WCrO₆ [P4/mmm, No. 123]; MACE-MPA-0 (machine-learned potential); second-order elastic constant C44 48.20 GPa
ordered Ta₀.₅Nb₀.₅As₀.₅P₀.₅ [Imm2, No. 44], -3.6% biaxial strain parallel to (010), zero out-of-plane strain; LAK; mean density of states in a window of roughly ±0.2 eV centred on EF 0.122 states/eV per atom; E_strained − E_unstrained 60.20 meV/atom; average in-plane normal stress (+ tensile, − compressive) -16.99 GPa
Ag2CrO4 [Cmcm], on the lattice of Na2CrO4; r²SCAN; hole eff. mass (directional harmonic avg.) 1.210 m_e
ordered Cd₀.₅Zn₀.₅Te [P3m1, No. 156], +0.5% biaxial strain parallel to (0001); GGA-PBE (remark: without LO-TO splitting); highest optical phonon frequency at Γ 164 cm⁻¹
SnSi3O8 [Cmmm], +2% biaxial strain in the (001) plane, other dimensions held; GGA-PBE; avg. NN distance rNN 1.828 Å; minimum first-shell distance around O 1.781 Å; longest O bond length in the first coordination shell 2.220 Å
gallium orthovanadate [Cmmm, No. 65], keeping the AlVO₄ lattice; GGA-PBE; avg. NN distance rNN 1.859 Å; average of the 6 shortest interatomic distances from the Ga site 1.946 Å
Ru3Pt [P-6m2], -1.5% biaxial strain in the (0001) plane; GGA-PBEsol; mean atomic volume 13.5 Å^3/atom
ordered Ge₀.₂Si₀.₈C [P3m1, No. 156]; GGA-PBEsol; hole eff. mass (directional harmonic avg.) 0.565 m_e
Rb3Ta2NbO9 [P-3m1]; GGA-PBE; density ρ 7.024 g/cc; avg. NN distance rNN 2.203 Å; length of lattice vector a 5.755 Å; unit-cell parameter c 7.048 Å; average of the 12 shortest interatomic distances from the Rb site 2.878 Å
HgZnAl6 [P4/mmm]; GGA-PBEsol; ΔEf 0.07 eV/atom
GST225 [Cm, No. 8], +2% [001] uniaxial strain; GGA-PBE; longest Ge bond length in the first coordination shell 3.443 Å; mean transverse strain ε_trans -0.328 %
CuMn₂BiSe₄ [Cm, No. 8]; PET-OMat-S (machine-learned potential); G_VRH 5.20 GPa; Hill Young's modulus EH 15.03 GPa; ν (Hill average) 0.446; longitudinal acoustic velocity (polycrystalline average) 3.136 km/s; speed of sound (shear waves, polycrystal) 0.980 km/s; Debye temperature (elastic) 111.1 K
ZnCd3S4 [P-43m], P-42m order; Stillinger-Weber (force field); energy relative to the ordered P4̄3m structure 0.000 meV/atom
Ti₂ZnSn [Pmmm, No. 47]; GGA-PBEsol; ΔEf -0.30 eV/atom
tetraindium triselenide [Pnnm, No. 58]; PET-OMAD-S (machine-learned potential); mean atomic volume 27.0 Å^3/atom
ZrSiC₂ [R3m, No. 160], +1.6% [0001] uniaxial strain; GGA-PBEsol; mean transverse strain ε_trans -0.389 %
Al2PAs [R3m], -3% biaxial strain in the (0001) plane; GGA-PBEsol; frequency of the lowest Γ-point optical mode (negative values denote imaginary frequencies) 80.14 cm⁻¹; mean clamped-ion dielectric constant 8.856
Ti₃Mn₃InSb [Amm2, No. 38], +0.8% biaxial strain parallel to (001); GGA-PBEsol (remark: doubtful); mean density of states in a window of roughly ±0.2 eV centred on EF 0.842 states/eV per atom; electron spin polarization in an energy window around EF -14.65 %; maximum spin magnetic moment on a single atom 2.473 μ_B; E_strained − E_unstrained 1.080 meV/atom; average in-plane normal stress (+ tensile, − compressive) 1.661 GPa
TaNb₅N₆ [P6̄m2, No. 187]; GGA-PBE; length of lattice vector a 2.981 Å; unit-cell parameter c 16.72 Å; density ρ 9.416 g/cc; avg. NN distance rNN 2.212 Å
PdAuSn4Sb4 [C222], -1.2% uniaxial strain along [010]; GGA-PBEsol; longest Au bond length in the first coordination shell 2.911 Å; mean transverse strain ε_trans 0.360 %
ordered InP₀.₅Sb₀.₅ [R3m, No. 160]; DFT-LDA; mean density of states in a window of roughly ±0.2 eV centred on EF 0.058 states/eV per atom
IrSn₂ [Fm3̄m, No. 225]; PET-OMat-S (machine-learned potential); mean atomic volume 22.2 Å^3/atom; vs expt.: volume = 21.22 Å³/atom (diffraction)
Co₂AgPd [P6̄m2, No. 187], -0.8% [11̄00] uniaxial strain; GGA-PBE; mean transverse strain ε_trans 0.256 %
ordered Cd₀.₈Zn₀.₂Se₀.₂S₀.₈ [Cm, No. 8]; BLYP; mean atomic volume 26.4 Å^3/atom
δ-TaN [Fm-3m]; LAK; mean density of states in a window of roughly ±0.2 eV centred on EF 0.388 states/eV per atom
lithium nitride hydride [I4₁/a, No. 88], +2% biaxial strain parallel to (100); GGA-PBEsol; mean atomic volume 9.7 Å^3/atom; vs expt.: unstrained Li4NH (I41/a): volume = 9.79 Å³/atom (293 K, diffraction)
rock salt zirconium(III) nitride [Fm3̄m, No. 225], +1.5% [001] uniaxial strain; revPBE; mean atomic volume 12.4 Å^3/atom; vs expt.: unstrained ZrN (Fm-3m): volume = 11.99 Å³/atom (diffraction)
8H-zinc monosulfide, +1% biaxial strain parallel to (0001); GGA-PBEsol; length of lattice vector a 3.826 Å; unit-cell parameter c 24.61 Å; density ρ 4.149 g/cc; avg. NN distance rNN 2.325 Å; minimum first-shell distance around S 2.323 Å; longest S bond length in the first coordination shell 2.334 Å; vs expt.: unstrained ZnS (8H, P63mc): a = 3.82, c = 24.96 Å; unstrained ZnS (phase not stated): density = 4.079 g/cm³ (300 K)
CsNiBF6 [Imma]; r²SCAN; maximum spin magnetic moment on a single atom 1.770 μ_B
ordered Cd₀.₅Hg₀.₅Se [P3m1, No. 156], +1% biaxial strain parallel to (0001); GGA-PBEsol; mean atomic volume 29.2 Å^3/atom
face-centered cubic columbium; DFT-LDA; mean density of states in a window of roughly ±0.2 eV centred on EF 1.468 states/eV per atom; Fermi-surface average of vF 5.262 10⁵ m/s
YLiH2F2 [R3m]; optB88-vdW; ΔEf -2.20 eV/atom